formula & symmetry & case & experimental value & method & result \\
\hline
rock salt CHf & - & - & a = 4.638 Å (fcc), density 12.76 g/cm³ (cubic, theoretical (fully dense)) & DFT (PBEsol) & length of lattice vector a 4.607 angstrom; calculated density 12.94 g/cc; mean nearest-neighbor separation 2.303 angstrom; smallest first-neighbour distance of hafnium 2.303 angstrom; first-shell Hf bond distance (max.) 2.303 angstrom \\
PTa & I4$_{1}$md, No. 109 & - & a = 3.32, c = 11.34 Å (body-centred tetragonal, non-centrosymmetric, single crystal, 300 K, x-ray diffraction), density 10.9 g/cm³ (NbAs type) & DFT (PBEsol) & length of lattice vector a 3.311 angstrom; c lattice constant 11.29 angstrom; calculated density 11.38 g/cc; mean nearest-neighbor separation 2.510 angstrom \\
zinc blende CSi & - & external pressure of 6 GPa & CSi (3C, F-43m) at ambient pressure: density 3.21 g/cm³; CSi (β, cubic, F-43m) at ambient pressure: a = 4.36 Å (300 K) & DFT (PBEsol) & length of lattice vector a 4.322 angstrom; calculated density 3.299 g/cc; mean nearest-neighbor separation 1.871 angstrom; smallest first-neighbour distance of silicon 1.871 angstrom; first-shell Si bond distance (max.) 1.871 angstrom; relative volume variation -2.549 % \\
GaNi & R$\bar{3}$m, No. 166 & - & - & DFT (PBEsol) & length of lattice vector a 4.061 angstrom; c lattice constant 4.983 angstrom; calculated density 8.989 g/cc; mean nearest-neighbor separation 2.487 angstrom; mean bond length at the Ni site for 8-fold coordination 2.488 angstrom \\
MgZnTe2 & P-4m2 & -0.5% biaxial strain in the (001) plane & - & DFT (PBEsol) & length of lattice vector a 4.380 angstrom; c lattice constant 6.357 angstrom; calculated density 4.695 g/cc; mean nearest-neighbor separation 2.676 angstrom; smallest first-neighbour distance of tellurium 2.646 angstrom; first-shell Te bond distance (max.) 2.769 angstrom \\
zinc blende InP & - & - & a = 5.87 Å (300 K), density 4.79 g/cm³ (cubic) & DFT (PBEsol) & length of lattice vector a 5.873 angstrom; calculated density 4.780 g/cc; mean nearest-neighbor separation 2.543 angstrom; mean bond length at the In site for 4-fold coordination 2.543 angstrom \\
wurtzite OZn & P6$_{3}$mc, No. 186 & biaxially strained by -0.75% in the (0001) plane & unstrained OZn (wurtzite, P63mc): a = 3.249, c = 5.207 Å (300 K); unstrained OZn (zincite, P63mc): density 5.6 g/cm³ (synthetic) & DFT (PBEsol) & length of lattice vector a 3.207 angstrom; c lattice constant 5.255 angstrom; calculated density 5.773 g/cc; mean nearest-neighbor separation 1.965 angstrom; smallest first-neighbour distance of oxygen 1.965 angstrom; first-shell O bond distance (max.) 1.971 angstrom \\
wurtzite InN & P6$_{3}$mc, No. 186 & external pressure of 5 GPa & InN (P63mc) at ambient pressure: density 6.8 g/cm³ (298 K); InN (wurtzite, P63mc) at ambient pressure: a = 3.53, c = 5.7 Å (powder X-ray diffraction) & DFT (PBEsol) & length of lattice vector a 3.493 angstrom; c lattice constant 5.635 angstrom; calculated density 7.186 g/cc; mean nearest-neighbor separation 2.128 angstrom; smallest first-neighbour distance of indium 2.128 angstrom; first-shell In bond distance (max.) 2.137 angstrom \\
Nb2CSn MAX phase & P63/mmc & - & a = 3.245, c = 13.77 Å (hexagonal H-phase (Cr2AlC type, MAX phase), ceramic, powder X-ray diffraction), density 8.4 g/cm³ (theoretical density from lattice parameters) & DFT (PBEsol) & length of lattice vector a 3.232 angstrom; c lattice constant 13.75 angstrom; calculated density 8.451 g/cc; mean nearest-neighbor separation 2.380 angstrom \\
NaInSe2 & R-3m & at 2 GPa & NaInSe2 (CsCl2I type, R-3m) at ambient pressure: a = 3.972, c = 20.89 Å & DFT (PBEsol) & length of lattice vector a 3.926 angstrom; c lattice constant 20.47 angstrom; calculated density 5.392 g/cc; mean nearest-neighbor separation 2.789 angstrom; smallest first-neighbour distance of sodium 2.941 angstrom; first-shell Na bond distance (max.) 2.941 angstrom \\
MoN$_{2}$Ti & Imm2, No. 44 & - & - & r2SCAN meta-GGA & length of lattice vector a 2.801 angstrom; cell parameter along the b axis 2.811 angstrom; c lattice constant 9.969 angstrom; calculated density 7.268 g/cc; mean nearest-neighbor separation 2.153 angstrom; smallest first-neighbour distance of titanium 2.141 angstrom \\
FeNbSb half-Heusler & - & external pressure of 3 GPa & FeNbSb (half-Heusler, F-43m) at ambient pressure: a = 5.95 Å (ceramic) & DFT (PBEsol) & length of lattice vector a 5.857 angstrom; calculated density 8.943 g/cc; mean nearest-neighbor separation 2.536 angstrom; smallest first-neighbour distance of antimony 2.536 angstrom; first-shell Sb bond distance (max.) 2.536 angstrom; relative volume variation -1.549 % \\